{"compound": "AuAgCl6", "space_group": "P312", "system": "biaxially strained by +2.25% in the (0001) plane", "method": "HSE06", "computed Eg [eV]": 1.3}
{"compound": "rhombohedral bismuth ferrite", "system": "+5.4% [0001]/[11-20] shear strain", "method": "PBEsol+U", "computed Eg [eV]": 2.2}
{"compound": "Li2PbSnS2Se2", "space_group": "P2", "system": "P2 order with 44% unlike pairs", "method": "HSE06", "computed Eg [eV]": 2.6}
{"compound": "Cs2TlCl5", "space_group": "I4mm", "system": "uniaxial strain ε = -1.5% along [110]", "method": "r²SCAN", "computed Eg [eV]": 2.6}
{"compound": "Tl4SSe", "space_group": "C2/m", "system": "-1.6% biaxial strain in the (010) plane", "method": "HSE06", "computed Eg [eV]": 0.0}
{"compound": "AuAg2Sn4", "space_group": "C2/m", "system": "biaxially strained by -3% in the (001) plane", "method": "HSE12s", "computed Eg [eV]": 0.0}
{"compound": "MgLa3S", "space_group": "Pmmm", "method": "HISS", "computed Eg [eV]": 0.0}
{"compound": "KPH", "space_group": "P1", "method": "r²SCAN", "computed Eg [eV]": 2.2}
{"compound": "PdAl2", "space_group": "Fm-3m", "method": "optB88-vdW", "computed Eg [eV]": 0.0}
{"compound": "BP", "space_group": "P63/mmc", "system": "-1.5% biaxial strain in the (0001) plane", "method": "HLE17", "computed Eg [eV]": 1.2, "lab value": "unstrained BP (adamantine, F-43m): band gap = 2.0 eV (300 K)"}
{"compound": "Ti2S3Te", "space_group": "P3m1", "method": "r²SCAN+D3(BJ)", "computed Eg [eV]": 0.0}
{"compound": "PbCd2SSe2", "space_group": "Imm2", "method": "HISS+SOC", "computed Eg [eV]": 1.7}
{"compound": "Zr2Si (dizirconium silicide)", "space_group": "I4/mcm", "system": "uniaxial strain ε = +0.75% along [001]", "method": "optB88-vdW", "computed Eg [eV]": 0.0, "lab value": "unstrained Zr2Si (tetragonal, I4/mcm): band gap = 0 eV (metallic, no gap)"}
{"compound": "Ni2Fe2Co2Pd", "space_group": "Pm", "system": "Pm order with 46% unlike pairs", "method": "r²SCAN", "computed Eg [eV]": 0.0}
{"compound": "cubic lead hafnate", "method": "GW (G0W0 from r²SCAN)", "computed Eg [eV]": 3.0, "lab value": "PbHfO3 (perovskite, Pbam): band gap = 3.4 eV (optical measurement)"}
{"compound": "K2PuCl6", "space_group": "P-3m1", "method": "HISS", "computed Eg [eV]": 3.8}
{"compound": "Na4AlGa3O8", "space_group": "P1", "system": "on the lattice of Cu4AlGa3O8", "method": "LDA+U", "computed Eg [eV]": 3.5}
{"compound": "MnSn4", "space_group": "Fmmm", "method": "PBEsol+DMFT", "computed Eg [eV]": 0.0}
{"compound": "CaPdP", "space_group": "P63/mmc", "system": "same cell size and shape as SrPdP", "method": "HSE06", "computed Eg [eV]": 0.0}
{"compound": "Sr2SH2", "space_group": "P-3m1", "system": "+4.5% shear strain between [1-100] and [0001]", "method": "sX-LDA", "computed Eg [eV]": 2.2}
{"compound": "Cd5Zn2S6Se", "space_group": "R3m", "method": "HSE06", "computed Eg [eV]": 2.2}
{"compound": "W2Ir3Pt3", "space_group": "P-6m2", "system": "on the lattice of W2Ir3Co3", "method": "r²SCAN", "computed Eg [eV]": 0.0}
{"compound": "GeF4 (germanium tetrafluoride)", "space_group": "I-43m", "system": "under an applied pressure of 3 GPa", "method": "DD-r²SCANH", "computed Eg [eV]": 11.9}
{"compound": "Te2PtS6", "space_group": "C2/m", "system": "uniaxial strain ε = +1.5% along [010]", "method": "r²SCAN+D3(BJ)", "computed Eg [eV]": 0.7}